Simulation summary

Q: What does HSE06@PBE give for the (001) surface of HfZrO4 (space group P21/c) (10.8 Å film)?
A: The electron affinity is 2.4 eV.

Task: estimate the DFT-PBEsol result for the (010) surface of Li4Cl3Br (space group C2/m) (9.1 Å film).
Answer: ionization energy 6.4 eV

Task: estimate the DFT-PBEsol result for the neutral Se vacancy (VSe) (site 2 of 5) in Zn₃CdMgSe₅ (space group Imm2, orthorhombic) (relative to the pure elements, supercell of 30 atoms).
Answer: formation energy 3.4 eV

Q: What does DFT (r2SCAN) give for the neutral Te vacancy (VTe) (site 1 of 5) in Ge₆SeTe₅ (space group Cm, monoclinic) (relative to the pure elements, supercell of 36 atoms)?
A: The formation energy is 2.5 eV.

Task: estimate the DFT-PBE result for the (001) face of MoGe (space group P2₁3, cubic) (7.5 Å thick film).
Answer: mean distance to the nearest neighbour 2.528 Å, distance between the film's outermost nuclei 6.250 Å and shortest distance between two atoms 2.482 Å

In the lab, HgBa (Pm-3m) shows a = 4.125 Å (CsCl type).
Task: estimate the DFT-PBEsol result for HgBa (space group Pm3̄m, cubic).
Answer: lattice constant a 4.084 Å, density 8.239 g/cm³, mean distance to the nearest neighbour 3.537 Å and shortest distance between two atoms 3.537 Å

Task: estimate the PW91 result for the (100) surface of Cs2S3 (space group Cmc21) (15.1 Å film).
Answer: ionization energy 4.3 eV

As measured, undoped GaP (phase not stated) has a band gap of 2.25 eV (300 K, thermal band gap).
Task: estimate the DFT-PBE result for Ge at the P position (GeP) in GaP (space group I4̄m2, tetragonal) (+2.4% biaxial strain in the (001) plane, 1/16 doping).
Answer: calculated widest gap near the Fermi level 1.014 eV and calculated gap between filled and empty levels 0.000 eV

Q: What does SevenNet-l3i5 (machine-learned potential) give for GaAl₃Te₃Se (space group Immm, orthorhombic)?
A: The bulk modulus is 43 GPa.

Task: estimate the DFT (r2SCAN) result for the neutral Te vacancy (VTe) in ReSTe (space group I4̄m2, tetragonal) (relative to the pure elements, supercell of 24 atoms) (remark: doubtful: it includes the strain energy of another functional's geometry).
Answer: formation energy 2.4 eV

In experiments on VO2 (P21/c), the work function is 4.81 eV.
Q: What does DFT-PBE give for the (010) face of VO₂ (space group Pnma, orthorhombic) (3.9 Å thick film)?
A: The work function is 5.0 eV.

Q: What does DFT-PBE give for the (001) face of GaAu (space group Pnma, orthorhombic) (12.7 Å thick film)?
A: The work function is 4.3 eV.

Q: What does DFT-PBE give for the (112̄0) face of NbYN₂S (space group P6̄m2, hexagonal) (5.5 Å thick film) (remark: doubtful: it includes the strain energy of another functional's geometry)?
A: The surface energy is 0.8 J/m².

Measurements on FeCl2 (R-3m) find a saturation moment per atom of 1.467 μB (single crystal, in a saturating field, 4.2 K, saturation magnetisation above the metamagnetic transition).
Q: What does rev-vdW-DF2 give for 1T-FeCl2 (space group P-3m1)?
A: The magnetic moment is 1.3 μB per atom.

Q: What does DFT-PBEsol give for SnGe₃S₆Se₂ (space group P1, triclinic)?
A: The bulk modulus is 18 GPa.

Q: What does DFT (LDA) give for the (110) surface of Zr3Si (space group P42/n) (7.7 Å film)?
A: The density of states within about 0.2 eV of the Fermi level is 1.105 states/eV per atom.

Task: estimate the DFT-PBE result for the neutral Br vacancy (VBr) in NaKBr₂F₈ (space group I422, tetragonal) (24-atom supercell).
Answer: net spin moment of the cell 1.001 μB and largest spin moment on one atom 0.399 μB

Q: What does DFT-PBEsol give for the (100) face of Hg₅STe₄ (space group Imm2, orthorhombic) (4.5 Å thick film)?
A: The ionization energy is 5.1 eV.

Task: estimate the DFT (LDA) result for Sn₃TiS₄TeSe₃ (space group R3m, rhombohedral).
Answer: density of states within about 0.4 eV of the Fermi level 0.323 states/eV per atom and energy of mixing from TiSn3S4Te4 and TiSn3S4Se4 in the R3m structure -2.308 meV/atom

Q: What does DFT (r2SCAN) give for Pd4Pt2Ge3 (space group Amm2)?
A: The density of states within about 0.4 eV of the Fermi level is 0.225 states/eV per atom and the energy of mixing from Pt2Ge and Pd2Ge in the P-62m structure is -40.04 meV/atom.

Q: What does DFT-PBE give for SnZrGeSi₃N₈ (space group Pm, monoclinic)?
A: The electron effective mass is 0.38 electron masses.

Task: estimate the DFT-PBE result for Ta at the vanadium position (Ta_V) in NiVSi (space group F4̄3m, cubic) (1 of 8 replaced).
Answer: lattice constant a 5.512 Å, mean distance from the doped site to its 4 nearest neighbours 2.401 Å and change in volume per atom 1.681 %

Task: estimate the DFT-PBE result for S substituting for N (site 2 of 8) in TiGe3Si2N8 (space group Pm) (1 in 24) (remark: doubtful: it includes the strain energy of another functional's geometry).
Answer: substitution energy 2.6 eV

Q: What does DFT-PBE give for PbSnSi₄Ge₆ (space group C2, monoclinic)?
A: The mean distance from Sn to its 4 nearest neighbours is 2.616 Å and the mean distance from Pb to its 4 nearest neighbours is 2.670 Å.

Q: What does PBE+D3(BJ) give for a 2D sheet of Janus PtSSe (space group P3m1, trigonal) (4L)?
A: The work function is 5.6 eV.

Task: estimate the DFT-PBEsol result for the (001) face of Al₂CuMg (space group Cmcm, orthorhombic) (10.6 Å thick film).
Answer: density of states within about 0.2 eV of the Fermi level 0.458 states/eV per atom

In the lab, CdSe (P63mc) shows a longitudinal speed of sound of 3.86 km/s (single crystal, 300 K, piezoelectrically active mode), a transverse speed of sound of 1.54 km/s (single crystal, 300 K, piezoelectrically active shear mode) and a Debye temperature of 180 K.
Task: estimate the DFT (r2SCAN) result for zinc-blende CdSe (space group F-43m).
Answer: longitudinal speed of sound in a polycrystal 3.614 km/s, transverse speed of sound in a polycrystal 1.661 km/s and elastic Debye temperature 181.4 K

Task: estimate the DFT-PBEsol result for Al substituting for Li (site 6 of 6) in Li6CdTl5 (space group P3m1) (4.17% Al).
Answer: density of states within about 0.4 eV of the Fermi level 0.337 states/eV per atom

Q: What does DFT-PBEsol give for ZrHf₃O₈ (space group I4̄2m, tetragonal)?
A: The volume is 11 Å³ per atom.

When Au (Fm-3m) is measured, the mean surface energy is 1.35 J/m² (solid-vapor).
Q: What does revPBE give for the (001) surface of Au (space group Fm-3m) (16.3 Å film) (remark: doubtful: it includes the strain energy of another functional's geometry)?
A: The surface energy is 0.6 J/m².

Q: What does SevenNet-0 (machine-learned potential) give for MnCoPtNi (space group Imma)?
A: The formation energy is -0.1 eV per atom.

Q: What does DFT-PBE give for the neutral Sn vacancy (VSn) in Hf₂CSn MAX phase (32-atom supercell) (remark: doubtful)?
A: The density of states within about 0.4 eV of the Fermi level is 0.414 states/eV per atom.